crystal & symmetry & system & measured & functional & result \\
\hline
Pd2Si & P-62m & -1% biaxial strain in the (11-20) plane & unstrained Pd2Si (P-62m): volume = 13.94 Å³/atom (diffraction) & PBEsol & average volume per atom 14 A^3/atom \\
ScPt2Cu & P4/mmm & - & - & PET-OMAD-S (machine-learned potential) & K$_{0}$ 177 GPa \\